- ZnO, (100) film, about 11 Å thick, with Mg for the outermost Zn: HSEsol calculated minimum direct band gap 2.970 eV
- ScAlO3 perovskite: DFT-HSE06 calculated minimum direct band gap 6.653 eV
- wurtzite MgTe (space group P63mc), (11-20) surface, 13.7 Å film: PBE0@PBE calculated minimum direct band gap 4.077 eV; vs lab value: bulk MgTe (β, wurtzite, P63mc): band gap 3.49 eV (direct)
- Na2LiGa3S3Se3 (space group P31m), (10-10) surface, 16.7 Å film: HSE06@PBE (remark: doubtful: the cells may differ in a second way, such as a distortion that only some of them made, so their differences needn't come from the stated change) calculated minimum direct band gap 2.879 eV
- Al2SeS (space group P6_3mc), freestanding sheet, layer count 2: PBEsol+D3(BJ) calculated minimum direct band gap 2.423 eV
- BaCa2As2 (space group Cmc2_1): HSE06@PBE calculated minimum direct band gap 1.588 eV
- CsI, slab cut parallel to the (001) plane, thickness ~8 Å, Rb replacing the outermost Cs atoms: DFT-PBE calculated minimum direct band gap 3.815 eV
- orthorhombic tridymite (SiO2) (space group C222_1), (110) face, 4.4-Å-thick slab: HSE06@PBE calculated minimum direct band gap 7.234 eV; vs lab value: bulk SiO2 (P42/mnm): optical gap 8.75 eV (single crystal, 290 K, optical absorption threshold)
- CaGaGeH(11-20) surface (space group P3m1), 4.2-Å-thick slab: PBE0@PBE calculated minimum direct band gap 2.422 eV
- BaS(11-20) surface (space group P6_3/mmc), 4.4-Å-thick slab: HSE06@PBE calculated minimum direct band gap 3.470 eV; vs lab value: bulk BaS (phase not stated): smallest direct gap 3.94 eV (2 K, at X)
- rock-salt RbBr(001) surface (space group Fm-3m), 6.8-Å-thick slab: SCAN calculated minimum direct band gap 5.041 eV; vs lab value: bulk RbBr (Fm-3m): band gap 7.7 eV (single crystal)
- CuPt-ordered GaAlAs2(11-20) surface, 4.0-Å-thick slab: r2SCAN+rVV10 calculated minimum direct band gap 2.256 eV
- GaAlInP3(11-20) surface (space group P3m1), 7.9-Å-thick slab: r2SCAN+D3(BJ)-ATM calculated minimum direct band gap 1.892 eV
- WMoS4 (space group Pmmn), sheet, 3 layers: HSEsol calculated minimum direct band gap 2.170 eV; vs lab value: bulk Mo0.5W0.5S2 (alloy, P63/mmc): smallest direct gap 1.86 eV (300 K, A exciton transition energy, exciton binding not added)
- In3AlGaP5 (space group Cm): HSE06@PBE calculated minimum direct band gap 1.948 eV
- Cd4HgTe5 (space group R3m), (11-20) surface, 4.6 Å film: PW91 calculated minimum direct band gap 2.120 eV; vs lab value: bulk Cd4HgTe5 (alloy, F-43m): band gap 1.05 eV (300 K, optical transmission)
- vacancy-ordered double perovskite Rb2TeCl6 (space group Fm-3m): DFT-r2SCAN calculated minimum direct band gap 3.051 eV
- In2AlP2As(11-20) surface (space group P3m1), 8.3-Å-thick slab: DFT (LDA) calculated minimum direct band gap 1.419 eV
- Cs2SnCl6(111) surface (space group Fm-3m), 11.5-Å-thick slab: DFT-PBEsol calculated minimum direct band gap 2.451 eV; vs lab value: bulk Cs2SnCl6 (Fm-3m): optical gap 4.89 eV (powder, diffuse reflectance)
- CuSbS2(100) surface (space group Pnma), 12.0-Å-thick slab: PBE+D3(BJ) calculated minimum direct band gap 0.430 eV; vs lab value: bulk CuSbS2 (Pnma): smallest direct gap 1.45 eV (powder, diffuse reflectance)
- MgO(001) surface (space group Pm-3n), 9.4-Å-thick slab: revTPSS calculated minimum direct band gap 0.908 eV; vs lab value: bulk MgO (rock-salt, Fm-3m): band gap 7.8 eV (approximate)
- GaAlAsSb(11-20) surface (space group P3m1), 4.1-Å-thick slab: DFT (LDA) calculated minimum direct band gap 1.574 eV
- zinc-blende CdTe (space group F-43m), (110) surface, 6.9 Å film: HSE06@PBE calculated minimum direct band gap 2.239 eV; vs lab value: bulk CdTe (F-43m): band gap 1.45 eV (bulk)
- Al2AsSb(11-20) surface (space group R3m), 8.5-Å-thick slab: DFT-HSE06 calculated minimum direct band gap 1.960 eV
- WSeTe (space group Pm), sheet, 2 layers: HSE06@PBE calculated minimum direct band gap 1.633 eV
- ilmenite-type ZnTiO3(0001) surface, 4.6-Å-thick slab: WC calculated minimum direct band gap 3.151 eV; vs lab value: bulk ZnTiO3 (R-3): band gap 3.1 eV
- rhombohedral CsGeCl3(11-20) surface, 11.6-Å-thick slab: GLLB-SC calculated minimum direct band gap 4.382 eV
- θ-Al2O3(100) surface, 11.6-Å-thick slab: HSE06@PBE calculated minimum direct band gap 6.222 eV; vs lab value: bulk Al2O3 (corundum, R-3c): band gap 9.1 eV (300 K, normal-incidence specular reflectance)
- ScCuS2(11-20) surface (space group P3m1), 9.3-Å-thick slab: HSEsol calculated minimum direct band gap 2.158 eV; vs lab value: bulk ScCuS2 (P3m1): smallest direct gap 2.3 eV (optical absorption)
- InAl2Sb3 (space group Imm2), (010) surface, 20.2 Å film: PBE+D3(BJ) calculated minimum direct band gap 1.040 eV
- orthorhombic YAlO3: DFT-PBEsol calculated minimum direct band gap 5.719 eV
- Sc4O3Se2S (space group C2), (100) surface, 17.5 Å film: DFT-PBE (remark: doubtful: the cells may differ in a second way, such as a distortion that only some of them made, so their differences needn't come from the stated change) calculated minimum direct band gap 1.252 eV